hexagonal Ta₂NbB₆ (P6/mmm, #191)
functional: DFT (r2SCAN)
magnetic moment per atom: 0.00 μB/atom

MgSO3 (R-3)
functional: vdW-DF3-opt2
heat of formation: -1.93 eV per atom
expt.: MgSO3 (phase not stated): formation enthalpy -241 kcal/mol (298 K)

tetragonal SrMg₂Pd₂ (I4/mmm, #139)
functional: DFT (r2SCAN)
volume: 23.2 Å³/atom

V5O8 (C2/m)
functional: r²SCAN+U
heat of formation: -2.45 eV per atom

tetragonal CsSnBrCl₂ (P4/mmm, #123)
functional: HSEsol
computed band gap: 0.70 eV
expt.: CsSnBrCl2 (alloy, Pm-3m): band gap 2.42 eV (diffuse reflectance)

Na2HfO3 (C2/m)
functional: DFT (r2SCAN)
crystal density: 6.17 g/cm³
formation energy ΔEcp relative to the most competing phases: -100 meV/atom
cohesive energy of the solid: 5.69 eV per atom

orthorhombic CuBeI₃ (C222₁, #20)
functional: r²SCAN+rVV10
G-modulus: 14 GPa
Young's modulus E: 36 GPa

orthorhombic VBr₄ (Cmc2₁, #36)
functional: r²SCAN+U+rVV10
crystal density: 3.69 g/cm³

tetragonal RbOH·2H₂O (I4mm, #107)
functional: DFT-PBEsol
heat of formation: -1.22 eV per atom
expt.: RbOH(H2O)2 (phase not stated): formation enthalpy -250.8 kcal/mol (298 K)

cubic RbLu₂Cl₆ (Fm3̄m, #225)
functional: DFT (r2SCAN)
G-modulus: 19 GPa
Young's modulus E: 49 GPa

Hf3Ir (Pm-3n)
functional: DFT-PBE
magnetic moment per atom: 0.00 μB/atom

tetragonal Ti₂V₇Fe (P4/mmm, #123)
functional: DFT (r2SCAN)
crystal density: 6.10 g/cm³
formation energy ΔEcp relative to the most competing phases: 1 meV/atom
cohesive energy of the solid: 4.72 eV per atom
DOS(EF): 1.09 per eV per atom

rhombohedral SnP₇ (R3̄, #148)
functional: hybrid DFT (HSE06)
computed band gap: 2.30 eV

triclinic S₃O₄F₆ (P1, #1)
functional: r²SCAN+D4
magnetic moment per atom: 0.00 μB/atom

orthorhombic TiGa₄ (Cmcm, #63)
functional: DFT (r2SCAN)
crystal density: 6.88 g/cm³
formation energy ΔEcp relative to the most competing phases: 96 meV/atom
cohesive energy of the solid: 3.43 eV per atom
DOS(EF): 0.50 per eV per atom

trigonal RbEuGdS₃ (P3m1, #156)
functional: DFT-PBE
magnetic moment per atom: 0.00 μB/atom

rhombohedral Cu₃FeS₈ (R3̄, #148)
functional: DFT-PBE
heat of formation: -0.20 eV per atom

orthorhombic TiI₂F₂ (Immm, #71)
functional: r²SCAN+D4
crystal density: 4.11 g/cm³

TiB (I41/amd)
functional: DFT (r2SCAN)
bulk modulus B: 217 GPa

tetragonal CsScS₂ (I4̄2d, #122)
functional: hybrid DFT (HSE06)
volume: 34.1 Å³/atom

AgP3Se6 (R3)
functional: optB86b-vdW
magnetic moment per atom: 0.00 μB/atom

Cs12Ag6F19 (P-1)
functional: DFT (r2SCAN)
remark: the magnetic order is undecided
maximum local magnetic moment: 0.49 μB
μ0M: 0.01 T
energy change from FM to the most stable non-FM ordering: 0.0 meV per magnetic atom

normal spinel MgAl₂O₄
functional: r²SCANh
volume: 9.4 Å³/atom
expt.: volume 9.45 Å³/atom (diffraction)

orthorhombic Hf₂ZnSb₂ (Immm, #71)
functional: DFT (r2SCAN)
crystal density: 10.29 g/cm³
cohesive energy of the solid: 4.21 eV per atom
DOS(EF): 0.287 per eV per atom

trigonal Li₂BaCdAs₂ (P3m1, #156), compare: elements
functional: BEEF-vdW
DFT formation energy E_form (BEEF-vdW): -0.783 eV per atom
formation energy uncertainty from the BEEF-vdW ensemble: 0.124 eV per atom

hexagonal Lu₆FeGe₂ (P6̄2m, #189)
functional: DFT (r2SCAN)
volume: 23.1 Å³/atom

rhombohedral In₄SnTeSe₄ (R3m, #160)
functional: r²SCAN+rVV10
magnetic moment per atom: 0.00 μB/atom

tetragonal Ba₃Co₂Si₂F₄ (I4/mmm, #139)
functional: DFT (r2SCAN)
maximum local magnetic moment: 0.98 μB
μ0M: 0.11 T
Fermi-level spin polarization magnitude: 12 %
energy change from FM to the most stable non-FM ordering: 0.0 meV per magnetic atom

Ti2PbN (P63/mmc)
functional: DFT (r2SCAN)
magnetic moment per atom: 0.00 μB/atom

hexagonal ZrP (P6₃/mmc, #194)
functional: DFT (r2SCAN)
volume: 18.7 Å³/atom
expt.: ZrP (Fm-3m): volume 18.30 Å³/atom (diffraction)

rhombohedral KLaTe₂ (R3̄m, #166)
functional: r²SCAN+rVV10
crystal density: 4.69 g/cm³
formation energy ΔEcp relative to the most competing phases: -90 meV/atom
cohesive energy of the solid: 4.28 eV per atom

tetragonal K₂AgPdF₅ (P4/mmm, #123)
functional: r²SCAN+rVV10
magnetic moment per atom: 0.00 μB/atom